Crystal, Symmetry, System, Functional, Result, experiment
TeSe, P1, -, HSE06, calculated Eg 1.04 eV, "Se0.5Te0.5 (alloy, P3121): optical gap 0.75 eV (approximate, nominal composition, optical absorption)"
NaSnAs, P63mc, -, r2SCAN+rVV10, formation energy from the elements -0.41 eV atom⁻¹, -
Cs2Nb3Tc3S6, P-6, -, r2SCAN+rVV10, mean atomic volume 23.7 Å³ per atom, -
NaSc(CO3)2, R-3, -, r²SCAN, density ρ 2.83 g cm⁻³; decomposition energy (negative if stable) -100 meV atom⁻¹; cohesive energy (E_coh) 5.98 eV atom⁻¹, -
Co7Pt, P-3m1, -, r²SCAN, largest atomic magnetic moment 1.98 Bohr magnetons; saturation magnetization 1.68 T; magnitude of the spin polarisation P at the Fermi energy 63 %; energy of the lowest non-ferromagnetic order relative to the ferromagnetic state 66 meV per magnetic atom, -
CsAcCl4, I41/amd, spin-unpolarized, PBE, density ρ 4.00 g cm⁻³; cohesive energy (E_coh) 4.03 eV atom⁻¹, -
rhodium diselenide, P-3m1, -, r²SCAN, calculated Eg 0.00 eV, "RhSe2 (phase not stated): optical gap 0.6 eV (300 K, direct)"
Pb2O3, Pcca, -, r²SCAN, density ρ 9.45 g cm⁻³; decomposition energy (negative if stable) 73 meV atom⁻¹; cohesive energy (E_coh) 3.86 eV atom⁻¹, "Pb2O3 (monoclinic, P21/c): density 10.05 g/cm³"
vacancy-ordered double perovskite rubidium hexabromoplatinate, -, -, HSEsol, calculated Eg 2.23 eV, -
Cs4Pb3P4S15, P1, -, r²SCAN, formation energy from the elements -0.81 eV atom⁻¹, -
LuGaAl, Pnma, spin-unpolarized, r²SCAN, bulk modulus K 88 GPa, -
Fe2(AsO4)(PO4), P1, -, r2SCAN+U, density ρ 2.74 g cm⁻³; decomposition energy (negative if stable) 39 meV atom⁻¹, -
germanium dioxide, Pnma, -, r2SCAN+rVV10, shear modulus G 85 GPa; E 217 GPa, "GeO2 (amorphous, glass): Young's modulus 43.3 GPa; GeO2 (rutile, P42/mnm): shear modulus 150.9 GPa (293 K, Hill average of single-crystal elastic constants, ultrasonic pulse)"
potassium pentafluoroaluminate, P4/mmm, -, r2SCAN0, calculated Eg 10.03 eV, -
cubic cesium manganese chloride, -, -, r2SCAN+U+rVV10, mean atomic volume 26.4 Å³ per atom, CsMnCl3 (R3m): volume 28.11 Å³/atom (diffraction)
LuIrBe, P63/mmc, -, "PBEsol, at 300 K with vibrations", mean atomic volume at T = 300 K from the PBEsol functional with lattice vibrations 16.38 Å³ per atom, -
IrSiB2P5, P1, -, PBE, formation energy from the elements -0.38 eV atom⁻¹, -
SrMn2As2, P-3m1, -, r2SCAN+rVV10, magnetization M 0.00 μ_B/atom, -
ordered Ba0.5Ca0.5Mg2Sb2, P-3m1, -, HSE06, calculated Eg 1.32 eV, -
Bi2GeO4F2, I4/mmm, -, PBE, calculated minimum direct energy gap 2.87 eV, -
Co2O(PO4), C2/c, -, r2SCAN+U, largest atomic magnetic moment 2.93 Bohr magnetons; saturation magnetization 0.00 T; energy of the lowest non-ferromagnetic order relative to the ferromagnetic state -116 meV per magnetic atom, -
Tl3SnF5, I4, -, PBEsol, density ρ 7.42 g cm⁻³, -
CuTiF6, P-1, -, r2SCAN+U, density ρ 3.70 g cm⁻³; decomposition energy (negative if stable) -25 meV atom⁻¹, -
LuSbO4, P2/c, -, r2SCAN+rVV10, formation energy from the elements -2.65 eV atom⁻¹, -